At the HSE06+D3 level, orthorhombic Sb₂Se₃ ((010)-plane biaxial strain: -2%) shows a lattice parameter a of 11.82 angstrom, a unit-cell parameter b of 3.997 angstrom, a lattice parameter c of 11.32 angstrom, a D_calc of 5.967 g cm⁻³, an avg. NN distance r_NN of 2.631 angstrom and a minimum distance from Se to its nearest neighbors of 2.586 angstrom. Experiment gives Sb2Se3 (Pnma) a = 11.77, b = 3.962, c = 11.62 Å (diffraction, on the paper's own axes). Experiment gives unstrained Sb2Se3 (Pnma) a density of 5.81 g/cm³ (300 K).

According to HSE06, Ag₃PS₄ [Pmn2₁, orthorhombic] ((001)-plane biaxial strain: +0.5%) has a lattice parameter a of 7.790 angstrom, a unit-cell parameter b of 6.916 angstrom, a lattice parameter c of 6.565 angstrom, a D_calc of 4.533 g cm⁻³, an avg. NN distance r_NN of 2.241 angstrom and a minimum distance from P to its nearest neighbors of 2.047 angstrom. When Ag3PS4 (Pmn21) is measured, a = 7.638, b = 6.853, c = 6.498 Å (single crystal, 296 K, single-crystal XRD, on the paper's own axes).

At the r2SCAN level, α-PbO₂ [Pbcn, orthorhombic] shows a lattice parameter a of 5.045 angstrom, a unit-cell parameter b of 5.949 angstrom, a lattice parameter c of 5.479 angstrom, a D_calc of 9.661 g cm⁻³, an avg. NN distance r_NN of 2.137 angstrom and a minimum distance from O to its nearest neighbors of 2.137 angstrom. Measurements on it find a = 4.947, b = 5.951, c = 5.497 Å (diffraction, on the paper's own axes) and a density of 9.8 g/cm³ (α (columbite), X-ray).

According to r2SCAN, α-WP₂ (uniaxial strain ε = -1.5% along [100]) has a lattice parameter a of 8.355 angstrom, a unit-cell parameter b of 3.194 angstrom, a lattice parameter c of 7.485 angstrom, a D_calc of 9.336 g cm⁻³, an avg. NN distance r_NN of 2.375 angstrom and a minimum distance from P to its nearest neighbors of 2.173 angstrom. Experiment gives WP2 (alpha, monoclinic OsGe2-type, C2/m) a = 8.49, b = 3.162, c = 7.456 Å (single crystal, single-crystal X-ray diffraction, on the paper's own axes). Experiment gives unstrained WP2 (α, C2/m) a density of 9.3 g/cm³.

According to r2SCAN, AgBiF₄ [P4/mmm, tetragonal] has a lattice parameter a of 3.957 angstrom, a lattice parameter c of 5.816 angstrom, a D_calc of 7.162 g cm⁻³ and an avg. NN distance r_NN of 2.404 angstrom.

At the r2SCAN level, Ga₂SSe₂ [Cm, monoclinic] shows a lattice parameter a of 12.72 angstrom, a unit-cell parameter b of 3.780 angstrom, a lattice parameter c of 5.533 angstrom, a D_calc of 4.537 g cm⁻³, an avg. NN distance r_NN of 2.348 angstrom and a lattice parameter β (conventional cell) of 115.0 degrees.

At the r2SCAN level, D022 VAl₃ [I4/mmm, tetragonal] shows a lattice parameter a of 3.744 angstrom, a lattice parameter c of 8.241 angstrom, a D_calc of 3.791 g cm⁻³, an avg. NN distance r_NN of 2.648 angstrom, a minimum distance from V to its nearest neighbors of 2.648 angstrom and a largest V–ligand distance in the first coordination shell of 2.784 angstrom. Experimentally, it has a = 3.78, c = 8.33 Å (D0_22).

According to r2SCAN, Hf₂ZrIr₆Pt₃ [C2/m, monoclinic] ((001)-plane biaxial strain: -1.5%) has a lattice parameter a of 9.501 angstrom, a unit-cell parameter b of 5.555 angstrom, a lattice parameter c of 6.918 angstrom, a D_calc of 19.89 g cm⁻³, an avg. NN distance r_NN of 2.750 angstrom and a minimum distance from Zr to its nearest neighbors of 2.751 angstrom.

At the r2SCAN level, BeZn₂S₃ [Imm2, orthorhombic] (at 6 GPa) shows a lattice parameter a of 3.593 angstrom, a unit-cell parameter b of 10.82 angstrom, a lattice parameter c of 5.138 angstrom, a D_calc of 3.925 g cm⁻³, an avg. NN distance r_NN of 2.141 angstrom and a minimum distance from Be to its nearest neighbors of 2.062 angstrom.

At the r2SCAN level, LaCo₂B₂ [I4/mmm, tetragonal] ((001)-plane biaxial strain: -3%) shows a lattice parameter a of 3.473 angstrom, a lattice parameter c of 10.59 angstrom, a D_calc of 7.242 g cm⁻³, an avg. NN distance r_NN of 2.164 angstrom, a minimum distance from La to its nearest neighbors of 3.022 angstrom and a largest La–ligand distance in the first coordination shell of 3.532 angstrom. Experimentally, unstrained LaCo2B2 (I4/mmm) has a = 3.617 Å (298 K).

According to r2SCAN, C11b Cr₂Al ((110)-plane biaxial strain: -1.6%) has a lattice parameter a of 2.921 angstrom, a lattice parameter c of 8.501 angstrom, a D_calc of 6.000 g cm⁻³, an avg. NN distance r_NN of 2.407 angstrom, a minimum distance from Al to its nearest neighbors of 2.570 angstrom and a largest Al–ligand distance in the first coordination shell of 2.921 angstrom. As measured, unstrained Cr2Al (C11, I4/mmm) has a = 3, c = 8.63 Å. As measured, unstrained Cr2Al (I4/mmm) has a density of 5.633 g/cm³ (X-ray).

At the r2SCAN level, vacancy-ordered double perovskite Cs₂ZrBr₆ shows a lattice parameter a of 10.99 angstrom, a D_calc of 4.185 g cm⁻³ and an avg. NN distance r_NN of 2.916 angstrom. Measurements on it find a = 10.91 Å (K2PtCl6 type).

At the PBEsol level, CaAuAs [P6₃mc, hexagonal] shows a lattice parameter a of 4.386 angstrom, a lattice parameter c of 7.815 angstrom, a D_calc of 7.958 g cm⁻³ and an avg. NN distance r_NN of 2.735 angstrom.

According to r2SCAN, LaCuSi [P6₃/mmc, hexagonal] (uniaxial strain ε = -4.5% along [112̄0]) has a lattice parameter a of 4.185 angstrom, a lattice parameter c of 8.614 angstrom, a D_calc of 6.014 g cm⁻³, an avg. NN distance r_NN of 2.641 angstrom, a minimum distance from La to its nearest neighbors of 3.178 angstrom and a largest La–ligand distance in the first coordination shell of 3.286 angstrom. In the lab, unstrained LaCuSi (P63/mmc) shows a = 4.265, c = 8.154 Å (diffraction).

According to r2SCAN, MgZnS₂ [I4̄2d, tetragonal] (at 1 GPa) has a lattice parameter a of 5.512 angstrom, a lattice parameter c of 10.95 angstrom, a D_calc of 3.069 g cm⁻³, an avg. NN distance r_NN of 2.358 angstrom, a minimum distance from Zn to its nearest neighbors of 2.334 angstrom and a largest Zn–ligand distance in the first coordination shell of 2.334 angstrom.

At the r2SCAN+D3(BJ) level, AlSiS [R3̄m, rhombohedral] ((0001)-plane biaxial strain: +0.75%) shows a lattice parameter a of 3.716 angstrom, a lattice parameter c of 32.29 angstrom, a D_calc of 2.248 g cm⁻³, an avg. NN distance r_NN of 2.330 angstrom, a minimum distance from Al to its nearest neighbors of 2.343 angstrom and a largest Al–ligand distance in the first coordination shell of 2.419 angstrom.

According to HSE06, K₂Cd₂OSe₂ [C2/m, monoclinic] has a lattice parameter a of 13.16 angstrom, a unit-cell parameter b of 4.236 angstrom, a lattice parameter c of 7.612 angstrom, a D_calc of 4.376 g cm⁻³, an avg. NN distance r_NN of 2.489 angstrom and a lattice parameter β (conventional cell) of 121.4 degrees.

According to r2SCAN, Mg₂SnSiN₄ [I4̄2m, tetragonal] (at 5 GPa) has a lattice parameter a of 4.472 angstrom, a lattice parameter c of 9.375 angstrom, a D_calc of 4.455 g cm⁻³, an avg. NN distance r_NN of 1.864 angstrom, a minimum distance from Si to its nearest neighbors of 1.753 angstrom and a largest Si–ligand distance in the first coordination shell of 1.753 angstrom.

According to PBEsol, γ-CuI [F4̄3m, cubic] (at 2 GPa) has a lattice parameter a of 5.855 angstrom, a D_calc of 6.303 g cm⁻³, an avg. NN distance r_NN of 2.535 angstrom, a minimum distance from I to its nearest neighbors of 2.535 angstrom and a largest I–ligand distance in the first coordination shell of 2.535 angstrom. Experimentally, CuI (F-43m) at ambient pressure has a density of 5.63 g/cm³ (298 K). Experimentally, CuI (zincblende, F-43m) at ambient pressure has a = 6.06 Å.

According to r2SCAN, PdAu₂Zn [P4mm, tetragonal] (remark: doubtful: two programs disagree under PBEsol) has a lattice parameter a of 2.953 angstrom and a lattice parameter c of 7.251 angstrom.

According to r2SCAN, Zr₄Mo₄Al₃Ga [Amm2, orthorhombic] ((001)-plane biaxial strain: +2.4%) has a lattice parameter a of 5.532 angstrom, a unit-cell parameter b of 5.532 angstrom, a lattice parameter c of 14.69 angstrom, a D_calc of 6.643 g cm⁻³, an avg. NN distance r_NN of 2.772 angstrom and a minimum distance from Ga to its nearest neighbors of 2.750 angstrom.

According to r2SCAN, HfPtNiZn [Imm2, orthorhombic] (remark: doubtful: the k-mesh, or the interpolation on it, may be too coarse) has a lattice parameter a of 4.389 angstrom, a unit-cell parameter b of 4.396 angstrom and a lattice parameter c of 6.242 angstrom.

According to r2SCAN, TaMo5 [P4/mmm] has a lattice parameter a of 3.171 angstrom, a lattice parameter c of 9.539 angstrom, a D_calc of 11.44 g cm⁻³ and an avg. NN distance r_NN of 2.737 angstrom.

According to r2SCAN, Ni₂AuGa [P4/mmm, tetragonal] has a lattice parameter a of 3.804 angstrom, a lattice parameter c of 3.572 angstrom, a D_calc of 12.34 g cm⁻³ and an avg. NN distance r_NN of 2.609 angstrom.

At the r2SCAN level, Mg₂Cd₃SSe₄ [R3m, rhombohedral] ((0001)-plane biaxial strain: -1.5%) shows a lattice parameter a of 4.181 angstrom, a lattice parameter c of 52.72 angstrom, a D_calc of 4.581 g cm⁻³, an avg. NN distance r_NN of 2.568 angstrom, a minimum distance from Mg to its nearest neighbors of 2.510 angstrom and a largest Mg–ligand distance in the first coordination shell of 2.570 angstrom.

At the r2SCAN level, TaNb2Mo5 [I4/mmm] shows a lattice parameter a of 4.527 angstrom, a lattice parameter c of 12.81 angstrom, a D_calc of 10.71 g cm⁻³, an avg. NN distance r_NN of 2.766 angstrom, a minimum distance from Ta to its nearest neighbors of 2.763 angstrom and a largest Ta–ligand distance in the first coordination shell of 2.763 angstrom.

According to HSE06, MgCd₄O₅ [I4̄, tetragonal] (uniaxial strain ε = -0.75% along [001]) has a lattice parameter a of 7.863 angstrom, a lattice parameter c of 4.942 angstrom, a D_calc of 6.021 g cm⁻³, an avg. NN distance r_NN of 2.084 angstrom, a minimum distance from Cd to its nearest neighbors of 2.190 angstrom and a largest Cd–ligand distance in the first coordination shell of 2.202 angstrom.

At the HSE06 level, B₂AsN [P4̄m2, tetragonal] ((001)-plane biaxial strain: +1%) shows a lattice parameter a of 3.001 angstrom, a lattice parameter c of 4.247 angstrom, a D_calc of 4.800 g cm⁻³, an avg. NN distance r_NN of 1.783 angstrom, a minimum distance from B to its nearest neighbors of 1.718 angstrom and a largest B–ligand distance in the first coordination shell of 1.718 angstrom.

According to r2SCAN, Y₄In₃GaSe₂ [Pm, monoclinic] has a lattice parameter a of 7.530 angstrom, a unit-cell parameter b of 4.339 angstrom, a lattice parameter c of 8.081 angstrom, a D_calc of 6.137 g cm⁻³, an avg. NN distance r_NN of 2.830 angstrom and a lattice parameter β (conventional cell) of 108.1 degrees.

At the HSE06+D3 level, orthorhombic HgO ((001)-plane biaxial strain: +2%) shows a lattice parameter a of 6.781 angstrom, a unit-cell parameter b of 5.831 angstrom, a lattice parameter c of 3.565 angstrom, a D_calc of 10.21 g cm⁻³, an avg. NN distance r_NN of 2.029 angstrom and a minimum distance from Hg to its nearest neighbors of 2.029 angstrom. When HgO (Pnma) is measured, a = 6.613, b = 5.521, c = 3.522 Å (diffraction, on the paper's own axes). When unstrained HgO (montroydite, Pnma) is measured, the density is 11.1 g/cm³.

At the r2SCAN level, Hg₃In₃As₂PSe₃ [Cm, monoclinic] ((010)-plane biaxial strain: +4.5%) shows a lattice parameter a of 7.790 angstrom, a unit-cell parameter b of 12.49 angstrom, a lattice parameter c of 7.854 angstrom, a D_calc of 6.280 g cm⁻³, an avg. NN distance r_NN of 2.624 angstrom and a minimum distance from P to its nearest neighbors of 2.532 angstrom.

According to r2SCAN, MgS [P4₂/mnm, tetragonal] (at 2 GPa) has a lattice parameter a of 6.695 angstrom, a lattice parameter c of 4.054 angstrom, a D_calc of 2.061 g cm⁻³, an avg. NN distance r_NN of 2.400 angstrom, a minimum distance from S to its nearest neighbors of 2.400 angstrom and a largest S–ligand distance in the first coordination shell of 2.441 angstrom. Experiment gives MgS (cubic, Fm-3m) at ambient pressure a density of 2.68 g/cm³ (298 K).